First-principles data

compound & symmetry & method & calculated direct gap E_g^dir [eV] & observed \\
\hline
vacancy-ordered double perovskite HfRb2Cl6 & - & HSE06 & 5.41 & - \\
monoclinic In2AgS3I & Cm & HSE06 & 1.73 & - \\
Sr2SbBr & R-3m & HSE06 & 1.61 & - \\
cubic HfCs2Cl6 & Fm-3m & HSE06 & 5.53 & optical gap = 5.6 eV (powder, photoluminescence excitation maximum of the intrinsic 375 nm emission) \\